First-principles data

When Ge2NCl [Pmn21] is calculated with DFT-PBE, the calculated energy gap is 0.82 eV.
When ordered Hf<sub>0.5</sub>Zr<sub>0.5</sub>N(11-20) [P-6m2] (thickness t = 6.2 Å) is calculated with DFT (LDA), the calculated energy gap is 0.00 eV.
We ran vdW-DF-cx on FeB-type lanthanum monosilicide and found that its calculated energy gap is 0.00 eV. Experimentally, LaSi (Pnma) has a band gap of 0 eV (a metal, no gap).
When potassium trichlorocadmate (KCdCl<sub>3</sub>) [Pm-3m] is calculated with HSE06@PBE, the calculated energy gap is 3.02 eV.